Calculated properties

At the DFT (PBEsol) level, cubic CdF2 (at a pressure of 4 GPa) shows a volume per atom of 13 Å³ per atom. In the lab, CdF2 (Fm-3m) at ambient pressure shows a volume of 13.03 Å³/atom (diffraction).
At the SevenNet-0+D3(BJ) (machine-learned potential) level, HfZr3Se8 (P-42m) shows a volume per atom of 23 Å³ per atom.
According to PET-OMat-S (machine-learned potential), ordered Ta0.5Nb0.5Ru3 (P4/mmm) ([100] axis strained uniaxially by +1.5%) has a volume per atom of 15 Å³ per atom.
According to MACE-MPA-0 (machine-learned potential), NiSn8Sb (C222) has a volume per atom of 26 Å³ per atom.